First-principles data

Q: What does r2SCAN+rVV10 give for SnSSe (P63mc)?
A: The a-axis length is 3.747 Å, the c-axis length is 12.14 Å, the ρ is 5.168 g/cc and the mean nearest-neighbour (NN) spacing is 2.631 Å.

Q: What does DFT-PBEsol give for a sheet of AmOBr?
A: The a-axis length is 3.859 Å, the mean nearest-neighbour (NN) spacing is 2.577 Å, the distance between the outermost atomic planes is 5.645 Å, the min. O–1NN distance is 2.282 Å and the maximum distance from O to its first-shell neighbors is 2.282 Å.

Task: estimate the DFT-HSE06 result for Al2Rb2Se3S (P1) (2 GPa).
Answer: a-axis length 5.865 Å, lattice constant b 6.871 Å, c-axis length 6.883 Å, ρ 3.586 g/cc, mean nearest-neighbour (NN) spacing 2.595 Å and min. Al–1NN distance 2.238 Å

Task: estimate the DFT-r2SCAN result for Mg2CdO3 (P2/m).
Answer: a-axis length 5.414 Å, lattice constant b 3.110 Å, c-axis length 7.673 Å, ρ 5.373 g/cc, mean nearest-neighbour (NN) spacing 2.169 Å and conventional-cell β 90.12 degrees

Experimentally, unstrained TeO2 (paratellurite, P41212) has a density of 5.9 g/cm³ (single crystal, 293 K). Experimentally, unstrained TeO2 (paratellurite, tetragonal, P41212) has a = 4.81, c = 7.613 Å.
Task: estimate the DFT-HSE06 result for alpha-TeO2 (+2% biaxial strain parallel to (001)).
Answer: a-axis length 4.959 Å, c-axis length 7.649 Å, ρ 5.635 g/cc, mean nearest-neighbour (NN) spacing 1.867 Å, min. O–1NN distance 1.867 Å and maximum distance from O to its first-shell neighbors 2.127 Å

Q: What does DFT-PBEsol give for Fe3PtPd2Ni2 (Amm2) (+0.5% biaxial strain in the (010) plane)?
A: The a-axis length is 2.644 Å, the lattice constant b is 14.68 Å, the c-axis length is 5.218 Å, the ρ is 11.36 g/cc, the mean nearest-neighbour (NN) spacing is 2.512 Å and the min. Fe–1NN distance is 2.452 Å.

Task: estimate the DFT-PBEsol result for Sn3Cd2Pb3S8 (Cm).
Answer: a-axis length 26.42 Å, lattice constant b 4.054 Å, c-axis length 7.026 Å, ρ 6.465 g/cc, mean nearest-neighbour (NN) spacing 2.823 Å and conventional-cell β 95.12 degrees

In the lab, unstrained CuYO2 (P63/mmc) shows a = 3.522, c = 11.42 Å (powder).
Q: What does DFT-HSE06 give for hexagonal delafossite CuYO2 (-4.5% biaxial strain parallel to (0001))?
A: The a-axis length is 3.364 Å, the c-axis length is 11.73 Å, the ρ is 5.331 g/cc, the mean nearest-neighbour (NN) spacing is 1.931 Å, the min. Cu–1NN distance is 1.831 Å and the maximum distance from Cu to its first-shell neighbors is 1.831 Å.

Task: estimate the DFT-r2SCAN result for Au4Pd3La2 (Fmmm) (-2% biaxial strain parallel to (100)).
Answer: a-axis length 5.584 Å, lattice constant b 9.215 Å, c-axis length 13.70 Å, ρ 13.05 g/cc, mean nearest-neighbour (NN) spacing 2.804 Å and min. La–1NN distance 3.097 Å

Q: What does DFT-HSE06 give for Li2HgGeS2Se2 (Fmm2) (-1% biaxial strain in the (001) plane)?
A: The a-axis length is 7.874 Å, the lattice constant b is 8.043 Å, the c-axis length is 11.49 Å, the ρ is 4.646 g/cc, the mean nearest-neighbour (NN) spacing is 2.352 Å and the min. S–1NN distance is 2.229 Å.

Q: What does DFT-HSE06 give for Ag2ScNaCl6 (R3) (6 GPa)?
A: The a-axis length is 6.627 Å, the c-axis length is 16.77 Å, the ρ is 3.878 g/cc, the mean nearest-neighbour (NN) spacing is 2.476 Å, the min. Sc–1NN distance is 2.443 Å and the maximum distance from Sc to its first-shell neighbors is 2.448 Å.

Q: What does DFT-r2SCAN give for FeRh8 (I4/mmm) (4 GPa)?
A: The a-axis length is 8.009 Å, the c-axis length is 3.773 Å, the ρ is 12.06 g/cc, the mean nearest-neighbour (NN) spacing is 2.653 Å and the ⟨d_NN⟩ (Fe site, 12-fold coordination) is 2.658 Å.

Task: estimate the DFT-PBEsol result for Co8AgNiPt2 (P2/m) (+2% strain applied along the [010] axis).
Answer: a-axis length 5.116 Å, lattice constant b 3.633 Å, c-axis length 8.083 Å, ρ 11.96 g/cc, mean nearest-neighbour (NN) spacing 2.444 Å and min. Ag–1NN distance 2.558 Å

As measured, FeBaO3 (Pm-3m) has a = 3.97 Å (cubic perovskite, powder). As measured, FeBaO3 (perovskite type) has a density of 6.303 g/cm³ (X-ray cell volume).
Task: estimate the DFT-r2SCAN result for cubic FeBaO3.
Answer: a-axis length 3.941 Å, ρ 6.542 g/cc, mean nearest-neighbour (NN) spacing 2.134 Å, min. O–1NN distance 1.971 Å and maximum distance from O to its first-shell neighbors 1.971 Å

In experiments on unstrained UPSe (P4/nmm), a = 3.951, c = 8.185 Å (X-ray powder diffraction).
Q: What does DFT-PBEsol give for UPSe (P4/nmm) (+1.6% uniaxial strain along [001])?
A: The a-axis length is 3.809 Å, the c-axis length is 8.222 Å, the ρ is 9.687 g/cc, the mean nearest-neighbour (NN) spacing is 2.789 Å, the min. U–1NN distance is 2.837 Å and the maximum distance from U to its first-shell neighbors is 3.091 Å.

Task: estimate the r2SCAN+D3(BJ) result for Nb2Se (P4/nmm) (-1% biaxial strain parallel to (001)).
Answer: a-axis length 3.348 Å, c-axis length 9.914 Å, ρ 7.912 g/cc, mean nearest-neighbour (NN) spacing 2.700 Å, min. Nb–1NN distance 2.643 Å and maximum distance from Nb to its first-shell neighbors 3.348 Å

When WSe2 (hexagonal, P63/mmc) at ambient pressure is measured, the density is 9 g/cm³.
Q: What does r2SCAN+rVV10 give for WSe2 (P-6m2) (0.5 GPa)?
A: The a-axis length is 3.299 Å, the c-axis length is 20.17 Å, the ρ is 8.959 g/cc, the mean nearest-neighbour (NN) spacing is 2.532 Å, the min. W–1NN distance is 2.532 Å and the maximum distance from W to its first-shell neighbors is 2.532 Å.

Q: What does DFT-r2SCAN give for HfNiGa (P-62m) (+1.5% biaxial strain in the (0001) plane)?
A: The a-axis length is 6.918 Å, the c-axis length is 3.325 Å, the ρ is 11.10 g/cc, the mean nearest-neighbour (NN) spacing is 2.565 Å, the min. Ni–1NN distance is 2.462 Å and the maximum distance from Ni to its first-shell neighbors is 2.767 Å.

Q: What does r2SCAN+D3(BJ) give for C4F12O5Sb2 (C2/c) (2 GPa)?
A: The a-axis length is 12.07 Å, the lattice constant b is 13.15 Å, the c-axis length is 8.581 Å, the ρ is 3.514 g/cc, the mean nearest-neighbour (NN) spacing is 1.518 Å and the min. C–1NN distance is 1.252 Å.

Task: estimate the rev-vdW-DF2 result for Al3GaN2Sb2 (Pm).
Answer: a-axis length 5.293 Å, lattice constant b 3.110 Å, c-axis length 8.984 Å, ρ 4.741 g/cc, mean nearest-neighbour (NN) spacing 2.117 Å and conventional-cell β 90.45 degrees

Q: What does DFT-r2SCAN give for Pb2NbIrO6 (Fm-3m)?
A: The a-axis length is 8.031 Å, the ρ is 10.20 g/cc and the mean nearest-neighbour (NN) spacing is 2.158 Å.

Task: estimate the DFT-r2SCAN result for TiSc2O5 (Cmcm) (+1.6% biaxial strain parallel to (001)).
Answer: a-axis length 3.947 Å, lattice constant b 10.45 Å, c-axis length 9.978 Å, ρ 3.516 g/cc, mean nearest-neighbour (NN) spacing 1.996 Å and min. Sc–1NN distance 2.073 Å

Task: estimate the r2SCAN+rVV10 result for SnAt2 (P63mc).
Answer: a-axis length 4.537 Å, c-axis length 14.48 Å, ρ 6.930 g/cc and mean nearest-neighbour (NN) spacing 3.266 Å

Task: estimate the DFT-PBEsol result for Fe3In4 (C2/m) (at 4 GPa).
Answer: a-axis length 11.78 Å, lattice constant b 4.186 Å, c-axis length 5.333 Å, ρ 8.585 g/cc, mean nearest-neighbour (NN) spacing 2.532 Å and min. In–1NN distance 2.561 Å

Task: estimate the DFT-r2SCAN result for Zn3CdMg3O7 (R3m) (+1.2% biaxial strain parallel to (0001)).
Answer: a-axis length 3.299 Å, c-axis length 56.22 Å, ρ 4.638 g/cc, mean nearest-neighbour (NN) spacing 1.984 Å, min. O–1NN distance 1.953 Å and maximum distance from O to its first-shell neighbors 2.219 Å

Q: What does r2SCAN+D3(BJ) give for C3H6N8 (P-1) (-1% biaxial strain parallel to (001))?
A: The a-axis length is 6.071 Å, the lattice constant b is 6.922 Å, the c-axis length is 7.909 Å, the ρ is 1.834 g/cc, the mean nearest-neighbour (NN) spacing is 1.165 Å and the min. C–1NN distance is 1.306 Å.

When unstrained V2Sr3O8 (R-3m) is measured, a = 5.62, c = 20.113 Å (powder, 295 K, X-ray diffraction).
Task: estimate the DFT-r2SCAN result for V2Sr3O8 (R-3m) (+0.75% strain applied along the [1-100] axis).
Answer: a-axis length 5.647 Å, c-axis length 20.13 Å, ρ 4.437 g/cc, mean nearest-neighbour (NN) spacing 1.888 Å, min. O–1NN distance 1.697 Å and maximum distance from O to its first-shell neighbors 1.720 Å

Task: estimate the DFT-PBEsol result for IrFe3N (Pm-3m).
Answer: a-axis length 3.767 Å, ρ 11.61 g/cc and mean nearest-neighbour (NN) spacing 2.040 Å

Task: estimate the DFT-r2SCAN result for CrNbMo2W2C6 (Cm) (-2.4% biaxial strain parallel to (001)).
Answer: a-axis length 5.680 Å, lattice constant b 5.482 Å, c-axis length 7.792 Å, ρ 10.81 g/cc, mean nearest-neighbour (NN) spacing 2.139 Å and min. W–1NN distance 2.154 Å

Measurements on Cr2B (CuAl2 type, I4/mcm) at ambient pressure find a density of 6.53 g/cm³ (theoretical (X-ray) density). Measurements on Cr2B (Fe2B type, I4/mcm) at ambient pressure find a = 5.18, c = 4.31 Å.
Q: What does DFT-r2SCAN give for Cr2B (I4/mcm) (3 GPa)?
A: The a-axis length is 5.093 Å, the c-axis length is 4.231 Å, the ρ is 6.949 g/cc, the mean nearest-neighbour (NN) spacing is 2.155 Å, the min. B–1NN distance is 2.116 Å and the maximum distance from B to its first-shell neighbors is 2.175 Å.

Task: estimate the DFT-r2SCAN result for Hg2SnPb2Te5 (R3m).
Answer: a-axis length 4.474 Å, c-axis length 54.77 Å, ρ 8.249 g/cc and mean nearest-neighbour (NN) spacing 3.123 Å

Q: What does DFT-HSE06 give for ZnCd3MgS3Se2 (Cm) (Cm site ordering, fraction of unlike pairs = 42%)?
A: The a-axis length is 13.76 Å, the lattice constant b is 4.122 Å, the c-axis length is 10.15 Å, the ρ is 4.525 g/cc and the mean nearest-neighbour (NN) spacing is 2.472 Å.